DFT results

At the r2SCAN+SOC level, AuY (Cmcm) (in the unit cell of YPd) shows a N(E) within ~0.2 eV of E$_{F}$ of 0.603 states/eV per atom and a Fermi velocity averaged over the Fermi surface of 3.903 10⁵ m/s.

According to GGA-PBEsol, GaPt$_{2}$Sc (I-4m2) has a mean atomic volume of 15.7 Å³/atom.

According to HSE, Li3Zn (P63/mmc) has a N(E) within ~0.2 eV of E$_{F}$ of 0.337 states/eV per atom.

At the r2SCAN+SOC level, PdF$_{4}$ (palladium tetrafluoride) (I4$_{1}$md) shows a formation energy per atom of -1.37 eV atom⁻¹.

At the PBE0 level, MgLi$_{2}$Br$_{4}$ (Cmmm) ([100]–[001] shear strain: +2.25%) shows a theoretical minimum direct band gap of 6.527 eV, a ΔE vs. the undeformed cell of 0.339 meV atom⁻¹ and a shear stress τ of 0.203 GPa.

According to PBEsol+DMFT, NiInSe$_{2}$ (P-6m2) has a long-time d-shell moment in the paramagnet (maximum over sites) of 0.149 μ_B, a largest unscreened (instantaneous) d-shell local moment of 1.056 μ_B and a quasiparticle mass enhancement factor m*/m$_{b}$ of 1.205.

At the PET-OMat-S (machine-learned potential) level, PtNb$_{2}$Hf (P4$_{2}$/mmc) shows a bulk elastic modulus of 176 GPa.

According to rev-vdW-DF2, SrI$_{2}$ (strontium iodide) (R-3m) has a theoretical minimum direct band gap of 3.796 eV.

At the MACE-MPA-0 (machine-learned potential) level, Cu$_{2}$NiFe (I-4m2) shows a bulk elastic modulus of 169 GPa.

At the r²SCAN level, CoF3 (R-3c) shows a mean atomic volume of 11.7 Å³/atom. As measured, it has a volume of 12.09 Å³/atom (diffraction).

According to r²SCAN, AlB$_{2}$As$_{2}$Sb (P3m1) has a mean atomic volume of 18.3 Å³/atom.

According to r²SCAN, GaCo$_{4}$Ti (F-43m) (remark: doubtful) has a magnetization M of 0.99 μB per atom.

According to revM06, Sc$_{2}$S$_{2}$Se (Immm) has a theoretical minimum direct band gap of 4.280 eV.

According to BLYP+D3(BJ), Al$_{4}$InP$_{5}$ (R3m) ((0001) plane strained biaxially by -0.5%) has a ΔE vs. the undeformed cell of 0.593 meV atom⁻¹ and a mean in-plane normal stress in the tension-positive convention of -0.899 GPa.

At the r²SCAN level, Mg$_{4}$KAs$_{3}$ (P4/mmm) (remark: without LO-TO splitting) shows a highest Γ-point phonon frequency of 319 cm⁻¹.

According to PET-OMAD-S (machine-learned potential), Cu2SiS3 (Cmc21) has a mean atomic volume of 17.0 Å³/atom.